Computed values

r2SCAN+rVV10 run on Cd8Sb2Te5 (1 0 7) (C2/c) finished: ionization potential (IP) = 5.1 eV
PBEsol run on Zr3O3N2 (P-1), (1-10) surface finished: ionization potential (IP) = 5.5 eV
r²SCAN run on cubic hafnium(IV) oxide (1 1 1) (Fm-3m) finished: ionization potential (IP) = 7.2 eV
r2SCAN+rVV10 run on thoreaulite (SnTa2O6), (1 0 0) surface finished: ionization potential (IP) = 5.4 eV
r2SCAN+rVV10 run on lanthanum orthoniobate (LaNbO4) (Pbcn), (1 1 1) surface finished: ionization potential (IP) = 7.0 eV
r2SCAN+rVV10 run on In3BiTe (P21/m), (10-1) surface finished: ionization potential (IP) = 4.0 eV
r2SCAN+rVV10 run on LiReO2F4 (0 0 1) (P-42_1m) finished: ionization potential (IP) = 9.4 eV
r²SCAN run on Be2GaGeSiN5 (1 0 1) (P2_1) finished: ionization potential (IP) = 6.3 eV
r²SCAN run on HfTaN3 (1 1 1) (Ibca) finished: ionization potential (IP) = 5.6 eV
r²SCAN run on indium(II) oxide (InO) (I4/mmm), (1 0 1) surface finished: ionization potential (IP) = 5.3 eV
r²SCAN run on Be2(BO3)F (0 1 0) (Pbca) finished: ionization potential (IP) = 8.2 eV
r2SCAN+rVV10 run on Cs2ZnSnSe4 (1 0 0) (I-42m) finished: ionization potential (IP) = 5.7 eV
r2SCAN+rVV10 run on KYZnTe3 (0 1 0) (Cmcm) finished: ionization potential (IP) = 3.5 eV
r2SCAN+rVV10 run on Li3AlSb2 (2 2 1) (Cmce) finished: ionization potential (IP) = 4.0 eV
r²SCAN run on LiCu3BeSi2SeS6 (Cc), (010) surface finished: ionization potential (IP) = 4.4 eV
r2SCAN+rVV10 run on Sb2Se3 (P21/c), (010) surface finished: ionization potential (IP) = 5.4 eV; vs measured: Sb2Se3 (orthorhombic, Pbnm setting, Pnma): ionisation energy = 5.13 eV ((100) face, XPS valence band edge and secondary electron cut-off)
r²SCAN run on Cd15PdTe15 (0 1 0) (Pmn2_1) finished: ionization potential (IP) = 5.0 eV
r²SCAN run on Ba2LuBO2N2 (C2/m), (111) surface finished: ionization potential (IP) = 2.6 eV
r²SCAN run on AlHfTaN4 (0 0 1) (P4_122) finished: ionization potential (IP) = 4.8 eV
r²SCAN run on Sr3Al3Ge2SbO14 (10-10) (P321) finished: ionization potential (IP) = 6.2 eV
r2SCAN+rVV10 run on magnesium fluoroborate (Mg(BF4)2) (C2/m), (0 0 1) surface finished: ionization potential (IP) = 11.2 eV
r2SCAN+rVV10 run on Cs3RbPtTe (0 1 0) (Pmc2_1) finished: ionization potential (IP) = 2.5 eV
r²SCAN run on Y2ThSiON4 (1 1 0) (Cmc2_1) finished: ionization potential (IP) = 4.4 eV
r²SCAN run on orthorhombic tin(II) tungstate (0 1 0) finished: ionization potential (IP) = 5.3 eV